Computed values

HfTaTi2O8 (C2/m) by DFT-PBEsol → cell volume per atom 11 Å³/atom
BaZrN<sub>2</sub> (R-3m) by DFT-PBEsol (remark: without LO-TO splitting) → highest Γ-point phonon frequency 566 cm-1
SrRuTeO<sub>6</sub> (P312) by DFT-HSE06 → largest local magnetic moment (spin contribution) 1.582 μ_B
In<sub>3</sub>Sc<sub>2</sub>P<sub>5</sub> (R-3m) by MACE-MPA-0 (machine-learned potential) → Hill-averaged shear modulus G<sub>H</sub> 33.03 GPa, Young's modulus E in the Hill approximation 87.84 GPa, second-order elastic constant C<sub>11</sub> 138.3 GPa, second-order elastic constant C<sub>12</sub> 60.52 GPa, second-order elastic constant C<sub>13</sub> 59.97 GPa, second-order elastic constant C<sub>33</sub> 135.3 GPa
K2Sc2As2O (I4/mmm) by DFT-r2SCAN (remark: doubtful: the gap is so narrow that the bands may be crossed or inverted) → calculated minimum vertical band gap 0.255 eV
ordered GaP<sub>0.5</sub>As<sub>0.5</sub> (Cm), +2% (010) biaxial strain by DFT-r2SCAN (remark: doubtful) → average ε<sub>∞</sub> 10.72, mean long-wavelength refractive index 3.274
NdAlSi2 (P-3m1), +1.6% biaxial strain in the (0001) plane by DFT-PBEsol → net spin moment 0.8 Bohr magnetons per atom
Hf<sub>2</sub>ZrSn<sub>2</sub>Se<sub>10</sub> (P-3m1) by PET-MAD-S 1.6+D3(BJ) (machine-learned potential) → bulk modulus B 35 GPa
C16H10ZnN4O2 (P-1), at 2 GPa by vdW-DF3-opt2 (remark: doubtful) → conduction-band effective mass 5.98 mₑ
Pb<sub>2</sub>BiSbTe<sub>5</sub> (P1) by PET-MAD-S 1.6 (machine-learned potential) → cell volume per atom 36 Å³/atom
LiHg<sub>2</sub>TlSe<sub>4</sub> (I-42m) by SevenNet-0+D3(BJ) (machine-learned potential) (remark: without LO-TO splitting) → highest Γ-point phonon frequency 334 cm-1
Mn4Ru8SbAs3 (Pm-3m), -2.25% uniaxial strain along [001] by DFT-r2SCAN → cell volume per atom 14 Å³/atom
ZnTl<sub>3</sub>AsSe<sub>4</sub> (P1), -0.5% (001) biaxial strain by DFT-PBEsol → strain energy 0.258 meV per atom, mean in-plane normal stress in the tension-positive convention -0.261 GPa
Mn<sub>3</sub>Pt (P-4m2) by PBEsol+SOC → calculated band gap E<sub>g</sub> 0.0 eV; vs lab value: Mn3Pt (cubic L1_2, Pm-3m): band gap 0 eV (metallic, no gap)
Au<sub>2</sub>CuIn (P4/mmm) by DFT (LDA) → average DOS within approximately ±0.2 eV of the Fermi level 0.292 states/eV per atom, average electron speed at the Fermi level 11.56 10⁵ m/s
lutetium oxide iodide (P4/nmm), at the lattice parameters of NpOI by r2SCAN+D3(BJ) → calculated minimum vertical band gap 3.585 eV
Sr<sub>4</sub>Te<sub>3</sub> (R-3m), -0.8% axial strain in the [1-100] direction by GAM → cell volume per atom 43 Å³/atom
CsAlTe<sub>2</sub> (C2/c) by SevenNet-l3i5 (machine-learned potential) → lowest zone-center optical phonon frequency (negative if imaginary) 26.04 cm-1
CoCu<sub>11</sub> (C2/m), +1.5% (010) biaxial strain by DFT-r2SCAN (remark: doubtful) → strain energy 4.751 meV per atom
Sn<sub>3</sub>PbO<sub>8</sub> (Pm) by DFT (LDA) → strong-absorption onset (α = 10 μm⁻¹) 2.295 eV, reflectance at 589 nm 19.77 %, real refractive index (589 nm) 2.531, optical constant k at λ = 589 nm 0.390, real refractive index (193 nm) 2.187, optical constant k at λ = 193 nm 0.556
divanadium phosphide (I4/mcm) by DFT (LDA) (remark: doubtful: it includes the strain energy of another functional's geometry) → E<sub>form</sub> -0.7 eV per atom
CuScSe<sub>2</sub> (P3m1) by DFT-r2SCAN → calculated minimum vertical band gap 1.440 eV
AuGaGeSe4 (I-4) by DFT-HSE06 → E<sub>form</sub> -0.4 eV per atom
elemental nitrogen (Cmcm) by HSE06+D3 → calculated minimum vertical band gap 9.592 eV; vs lab value: N2 (Pa-3): optical gap 8.5 eV (film, 6 K, VUV absorption)